formula  space group  system  functional  remark  net magnetic moment [μB per atom]  experimental value
copper nickel oxide (Cu<sub>3</sub>NiO<sub>3</sub>)  R-3c, #167  -  PBE+U  -  0.2  -
FeTaO<sub>4</sub> (iron orthotantalate)  F222, #22  -  DFT (PBEsol)  -  0.0  -
MnCoPdNi intermetallic  Pmm2, #25  (001) biaxial strain, ε<sub>∥</sub> = +4.5%, ε<sub>⊥</sub> = 0  DFT (PBEsol)  -  1.6  -
barium scandium nickel oxide (Ba<sub>4</sub>Sc<sub>2</sub>Ni<sub>2</sub>O<sub>9</sub>)  Fmmm, #69  -  PBE+U  -  0.0  -
RuCo intermetallic  P3m1, #156  -  DFT (PBEsol)  -  0.5  -
lutetium cobalt manganese oxide (LuCoMnO<sub>4</sub>)  R3m, #160  -  WC  -  1.0  -
Ti7Pt15Ni6  P-3m1  -  DFT (PBE)  -  0.0  -
Ba<sub>2</sub>FeNbO<sub>6</sub> (BFN)  I4/mmm, #139  -  PBE+U  -  0.5  -
Co<sub>2</sub>SiO<sub>4</sub> (cobalt(II) orthosilicate)  Fd-3m, #227  -  DFT (PBE)  -  0.9  -
vanadium tungsten selenide (VWSe<sub>4</sub>)  P-6m2, #187  in the unit cell of TaWSe<sub>4</sub>  DFT-LDA  -  0.1  -
Fe<sub>8</sub>Co<sub>7</sub>Ni intermetallic  P4/mmm, #123  (001)-plane biaxial strain: -0.5%  DFT (PBE)  -  2.2  -
copper chromium aluminum telluride (CuCr<sub>4</sub>AlTe<sub>8</sub>)  F-43m, #216  under uniaxial strain of -1.2% in the [110] direction  DFT (PBE)  -  0.9  -
Ca2VOsO6  P21/c  -  PBE+U  -  0.1  -
ScZrVMn intermetallic  Pmmm, #47  -  DFT (PBE)  not the ground state  1.2  -
Fe<sub>7</sub>Mo intermetallic  Im-3m, #229  in the unit cell of Fe<sub>7</sub>Co  DFT-LDA  -  1.6  -
MnPSe<sub>3</sub> (manganese selenophosphate)  R-3, #148  at p = 2 GPa  rSCAN  -  0.0  -
CoGe  R-3m  +0.5% biaxial strain in the (11-20) plane  DFT (PBEsol)  -  0.1  -
EuAu2Al10  Cmcm  -  PBE+U  -  0.5  -
Mo<sub>3</sub>Fe<sub>3</sub>Sn<sub>2</sub> intermetallic  Amm2, #38  under uniaxial strain of +2.4% in the [001] direction  DFT (PBEsol)  -  0.9  -
Fe<sub>2</sub>CoPt intermetallic  Amm2, #38  under uniaxial strain of +3% in the [001] direction  DFT (PBE)  -  1.9  -
grattarolaite (Fe<sub>3</sub>PO<sub>7</sub>)  -  (0001)-plane biaxial strain: +2.4%  LDA+U  not the ground state  1.4  -
MnFeCoNi  P2/m  -2.25% biaxial strain in the (001) plane, other dimensions held  DFT-LDA  -  1.2  unstrained MnFeCoNi (fcc, Fm-3m): saturation moment per atom 0.19 μB (as-cast, not at 0 K)
Li<sub>2</sub>MnF<sub>6</sub> (lithium hexafluoromanganate(IV))  P-31c, #163  alternating spin-up and spin-down (0001) planes  PBE+U  -  0.0  -
α′-CoFe  -  -  DFT-LDA  -  2.2  saturation moment per atom 2.42 μB (magnetization)
PdNi  R-3m  started as R-3m  DFT (PBE)  -  0.5  -
Ba2LaRuO6  R-3  -  mBJ  -  0.3  -
NaMnO2  P-1  -0.5% uniaxial strain along [001]  DFT (PBE)  -  0.0  -
molybdenum chromium nitride (Mo<sub>3</sub>CrN<sub>4</sub>)  C2/m, #12  -  r2SCAN+rVV10  -  0.0  -
TaCoIr intermetallic  Imma, #74  -  vdW-DF-cx  doubtful: the smearing may have much effect on the result  0.0  -
BaCaFe2O6  P4/mmm  spins ferromagnetic  DFT (PBEsol)  -  0.7  -
chromium iron oxide (CrFeO<sub>3</sub>)  R3c, #161  (0001)-plane biaxial strain: -1%  DFT (PBE)  -  0.0  -
iron indium oxide (Fe<sub>3</sub>InO<sub>6</sub>)  R3, #146  in the unit cell of Fe<sub>3</sub>GaO<sub>6</sub>  DFT (PBE)  -  0.5  -